First-principles data

trigonal AgHgAlGaO₄ in P3m1, 1/1 superlattice by DFT-r2SCAN -> enthalpy of formation -1.75 eV per atom
cubic Nb₆TeS in Pm-3, 1/1 superlattice by DFT-r2SCAN -> volumetric mass density 8.603 g/cm3, mean NN distance 2.640 Å, unit-cell edge length a 5.173 Å, average distance from Te to its 12 nearest neighbors 2.898 Å, average distance from S to its 12 nearest neighbors 2.885 Å
orthorhombic Ta₅VPdAu in Pmm2, 1/1 superlattice by DFT-PBEsol -> volume 16.6 Å³/atom
orthorhombic ScAlN₂ in Pmc2₁ by DFT-HSE06 (remark: doubtful: it includes the strain energy of another functional's geometry) -> enthalpy of formation -1.64 eV per atom
orthorhombic Cu₃Ag₃Al₂ in Pmm2, 1/1 superlattice by DFT-PBEsol -> compression modulus 131 GPa
tetragonal VGe₂ in I4/mmm by DFT-r2SCAN -> mean density of states in a window of roughly ±0.4 eV centred on E_F 0.446 states/eV per atom
SrCaVO3 in P2/m, 1 + 1 superlattice by DFT-HSE06 (remark: not the ground state) -> net spin moment 0.50 Bohr magnetons per atom
tetragonal Ti₃Au in P4/mmm by DFT (LDA) -> mean density of states in a window of roughly ±0.4 eV centred on E_F 1.026 states/eV per atom
TiNbIr2SiGe in P-6m2, 2 + 2 superlattice by PET-OMat-S (machine-learned potential) -> Hill shear modulus 87.67 GPa, VRH-averaged elastic modulus E 230.8 GPa, C11 379.8 GPa, C12 219.6 GPa, C13 93.61 GPa, C33 339.2 GPa
PdSe2 in Pa-3 by PET-OMAD-S (machine-learned potential) -> volume 19.4 Å³/atom [observed: PdSe2 (Pbca): volume = 21.20 Å³/atom (diffraction)]
cubic AlN in F-43m by DFT-r2SCAN -> Vickers hardness (empirical model) 20.09 GPa, longitudinal acoustic velocity (polycrystalline average) 10.92 km/s, shear sound speed (polycrystalline) 6.380 km/s, Debye temperature (elastic) 964.8 K [observed: AlN (P63mc): longitudinal speed of sound = 11.27 km/s, transverse speed of sound = 6.27 km/s (ceramic, density 3.23 g/cm3); AlN (hexagonal, P63mc): microindentation hardness = 12 GPa; AlN (wurtzite, P63mc): Debye temperature = 1150 K]
monoclinic LiTlBr₂Cl₂ in P2₁/m, 2/2 superlattice by DFT (LDA) -> Hill shear modulus 11.53 GPa, VRH-averaged elastic modulus E 29.63 GPa, Voigt-Reuss-Hill Poisson ratio ν_VRH 0.285
tetragonal Mg₂YGe₂ in I4/mmm by DFT-PBEsol -> mean density of states in a window of roughly ±0.4 eV centred on E_F 0.405 states/eV per atom
cubic BaTaO₃ in Pm-3m by DFT (LDA) (remark: doubtful: it includes the strain energy of another functional's geometry) -> enthalpy of formation -3.27 eV per atom
Co2TeSeS2 in Pm, 1 + 1 superlattice by DFT-r2SCAN (remark: doubtful: the cells may be in different spin or electronic states, so their differences needn't come from the stated change) -> enthalpy of formation -0.27 eV per atom
tetragonal NiZn₃ in I4/mmm by DFT-HSE06 (remark: doubtful: it includes the strain energy of another functional's geometry) -> enthalpy of formation -0.17 eV per atom